Computed values

HSE06 gives CrPbO4 (P21/c) a calculated band gap of 3.1 eV. As measured, CrPbO4 (P21/c) has a band gap of 2.3 eV (monazite, monoclinic P21/n, optical absorption).
RPA gives BaSO4 (Pnma) (on the r2SCAN structure) a ΔH_f of -2.4 eV/atom. In experiments on it, the formation enthalpy is -1473.2 kJ/mol (298 K).
r2SCAN+D4 gives pyrite-type OsS2 (Pa-3) a ΔH_f of -0.5 eV/atom. Measurements on it find a formation enthalpy of -147 kJ/mol.
LDA predicts that AlB2-type ScB2 has a mean atomic volume of 10 Å³/atom. Experiment gives ScB2 (P6/mmm) a volume of 10.08 Å³/atom (diffraction).
optB86b-vdW gives hexagonal CuSe a ΔH_f of -0.1 eV/atom. When it is measured, the formation enthalpy is -40 kJ/mol (hexagonal).
rVV10 predicts that CdI2-type TiCl2 has a ΔH_f of -1.6 eV/atom. Experiment gives it a formation enthalpy of -504 kJ/mol, or -1.74 eV/atom (298 K).
r²SCAN predicts that cubic Li2S has a mean atomic volume of 15 Å³/atom. In the lab, it shows a volume of 15.62 Å³/atom (diffraction).
PBEsol gives MoNa2O4 (Fd-3m) a mean atomic volume of 13 Å³/atom. Measurements on it find a volume of 13.50 Å³/atom (298 K, diffraction).